Simulation summary

Within DFT (r2SCAN), AgCuAl2Te4 (space group I-42m, tetragonal) is found to have an electron band mass of 0.14 m_0. Within PBEsol0, the point defect Te_Sn in stannite-type Cu2HgSnS4 (1 in 5) is found to have a theoretical largest gap near E_F of 1.600 eV and a theoretical ε(lowest unoccupied) − ε(highest occupied) of 1.600 eV. In the lab, undoped Cu2HgSnS4 (I-42m) shows a band gap of 0.83 eV (powder, UV/Vis/NIR diffuse reflectance). Within PET-OMat-S (machine-learned potential), the (110) facet of FePt5 (space group P4/mmm, tetragonal) (3.9 Å film) is found to have a specific surface energy of 1.95 J/m^2. Zr4AgAu3Zn8 (space group Imm2) was studied in DFT (r2SCAN), where its mean atomic volume equals 16.9 Å^3/atom. Within WC, the (001) facet of Ta2W (space group I4/mmm, tetragonal) (14.6 Å film) (remark: doubtful: it includes the strain energy of another functional's geometry) is found to have a specific surface energy of 2.94 J/m^2. The point defect I_Te (3-fold site) in In3Te4 (space group R-3m, rhombohedral) (1 in 16) was studied in DFT (LDA), where its DOS within ~0.4 eV of E_F equals 0.263 states/eV per atom. A (100)-oriented film of BaZnTiSe4 (about 12 Å thick (on the ordered crystal's own axes), with Te for the outermost Se) was studied in TM, where its ionization energy equals 5.69 eV. Sr4In2Ga (space group R-3m, rhombohedral) was studied in DFT (PBEsol), where its DOS within ~0.2 eV of E_F equals 0.907 states/eV per atom, its shear modulus (VRH average) equals 14.20 GPa, its Hill-averaged Young's modulus equals 35.84 GPa, its stiffness matrix element C11 equals 46.37 GPa, its stiffness matrix element C12 equals 19.32 GPa and its stiffness matrix element C13 equals 12.22 GPa. Within hybrid DFT (HSE06), ZnCdHgO3 (space group C2/m) is found to have a mean atomic volume of 13.4 Å^3/atom. B1 yttrium monotelluride was studied in DFT (PBEsol), where its mean atomic volume equals 28.1 Å^3/atom. Experiment gives it a volume of 28.30 Å³/atom (diffraction). Within DFT (LDA), the point defect Va_In (q = 0) (site 1 of 7) in In7GaP5As3 (space group P3m1, trigonal) (48-atom cell, from the pure elements) (remark: doubtful: it includes the strain energy of another functional's geometry) is found to have a formation energy of 4.04 eV. Within optB88-vdW, the point defect Mg_Ca in SrCaNb2O6 (space group I-42m, tetragonal) (1 in 4) (remark: doubtful: it includes the strain energy of another functional's geometry) is found to have a substitution energy E_sub of 2.43 eV. Within hybrid DFT (HSE06), CdHg3Te4 (space group R3m, rhombohedral) is found to have a theoretical energy band gap of 0.19 eV. Within HSE06@PBE, a 2D sheet of Ga2SeS (space group R3m, rhombohedral) (1 layer) (remark: doubtful) is found to have a conduction band minimum below the vacuum level of 3.50 eV. Within DFT (PBEsol), AgIn (space group P6/mmm) is found to have a formation enthalpy of -0.01 eV/atom. Within HISS, a (100)-oriented film of Au8Ag3 (about 13 Å thick ({510} on the underlying cubic axes), with Hg for the outermost Au) is found to have a theoretical energy band gap of 0.00 eV.